Computed values

monoclinic SrZn2Sn2 intermetallic (space group No. 11); r2SCAN+SOC; volume 24 Å³ per atom
orthorhombic Ta2MoIr3 intermetallic (space group No. 26); PBEsol; volume 15 Å³ per atom
trigonal Te (space group No. 152); PBEsol; volume 32 Å³ per atom; vs experimental value: volume 33.94 Å³/atom (diffraction)
cubic magnesium copper oxide (MgCu3O4) (space group No. 221); r2SCAN-L; volume 9 Å³ per atom
monoclinic CdCuCsSeS (space group No. 12); PET-OMAD-S (machine-learned potential); volume 27 Å³ per atom
trigonal CoAuIn intermetallic (space group No. 156); PBEsol; volume 16 Å³ per atom
monoclinic scandium vanadium oxide (ScVO4) (space group No. 13); PBEsol; volume 10 Å³ per atom; vs experimental value: ScVO4 (I41/amd): volume 11.72 Å³/atom (diffraction)
Ni7PtAl4 (space group Pm); PBEsol; volume 12 Å³ per atom